Simulation summary

Q: What does DFT-HSE06 give for W3GaC2 in P63/mmc (remark: doubtful: it includes the strain energy of another functional's geometry)?
A: The formation enthalpy is 0.21 eV atom⁻¹.

Q: What does BEEF-vdW give for Eu4PdCuZn2 in No. 187?
A: The V/N is 30.1 Å³/atom.

Q: What does DFT-r2SCAN give for Bi3AsS2Te4 in No. 160?
A: The calculated energy band gap is 0.43 eV.

Task: estimate the DFT-PBEsol result for CuAu-type In0.5Ga0.5P (+1.2% (001) biaxial strain).
Answer: CBM effective mass 0.08 mₑ
When In0.5Ga0.5P (alloy, F-43m) is measured, the electron mass is 0.092 m_e (film, optically detected cyclotron resonance).

Task: estimate the DFT (LDA) result for NbMn8Co3 in No. 156.
Answer: net spin moment 0.25 Bohr magnetons per atom

Task: estimate the DFT-PBEsol result for Pt2CuAgGa4 in No. 6.
Answer: DOS within ~0.2 eV of EF 0.283 states/eV per atom

Q: What does DFT-PBEsol give for Pd3Sb in No. 221?
A: The bulk modulus K is 177 GPa.

Task: estimate the PET-OMat-S (machine-learned potential) result for Rb3Na3Cd6AsP5 in No. 157 (remark: without LO-TO splitting).
Answer: top zone-centre optical mode 305 cm-1

Task: estimate the PET-OMat-S (machine-learned potential) result for TaZr2C in No. 65 (remark: without LO-TO splitting).
Answer: top zone-centre optical mode 641 cm-1

Q: What does DFT-PBEsol give for TaCr2AlC2 in P63/mmc?
A: The net spin moment is 0.37 Bohr magnetons per atom.

Task: estimate the DFT-HSE06 result for Ti4AlC2O in P-6m2.
Answer: formation enthalpy -1.38 eV atom⁻¹

Task: estimate the HSE06@PBE result for LaSn2BiO6 in R-3 (+1.5% uniaxial strain along [11-20], other dimensions held) (remark: doubtful: the k-points may have missed a band edge, or a crossing of bands).
Answer: calculated energy band gap 2.19 eV

Task: estimate the MS2 result for MgZrO3 in P4mm.
Answer: formation enthalpy -2.95 eV atom⁻¹

Q: What does DFT-PBEsol give for Au6In in R-3?
A: The lowest ω_opt(Γ) (< 0 if imaginary) is 19.68 cm-1.

Task: estimate the DFT-PBEsol result for zircon-type lutetium vanadate in No. 141 (+1% uniaxial strain parallel to [110]) (remark: doubtful).
Answer: mh* (harmonic average over directions) 6.831 mₑ

Q: What does DFT-PBEsol give for ordered Mg0.8Hg0.2Se in No. 139?
A: The calculated energy band gap is 0.00 eV.

Task: estimate the DFT-r2SCAN result for CoIrSb2O8 in No. 2 (+0.75% (010) biaxial strain).
Answer: lattice parameter a 4.589 Å, cell length b 5.267 Å, c-axis lattice parameter 6.015 Å, mass per unit volume 7.638 g/cm^3, average nearest-neighbor distance 1.922 Å and minimum first-shell distance around O 1.850 Å

Q: What does HSEsol give for CaNa2I4 in C2/m?
A: The calculated energy band gap is 4.33 eV.

Task: estimate the DFT-PBEsol result for Ruddlesden-Popper Sr2TiO4 in I4/mmm (+4.5% uniaxial strain along [110], other dimensions held) (remark: doubtful).
Answer: CBM effective mass 0.63 mₑ

Task: estimate the PET-OMat-S (machine-learned potential) result for Re5Fe in No. 65.
Answer: formation enthalpy 0.08 eV atom⁻¹

Q: What does DFT-PBEsol give for Mg7P3 in No. 186?
A: The formation enthalpy is -0.36 eV atom⁻¹.

Q: What does DFT (LDA) give for AlInSi2O6 in No. 149 (remark: doubtful: the gap is so narrow that the bands may be inverted)?
A: The CBM effective mass is 0.73 mₑ.

Q: What does PET-OMat-S (machine-learned potential) give for InGa3N4 in Pmm2?
A: The V/N is 12.8 Å³/atom.

Q: What does r²SCAN0 give for MgBe2Zn2S5 in No. 160 (-3% (10-10) biaxial strain)?
A: The calculated energy band gap is 4.64 eV.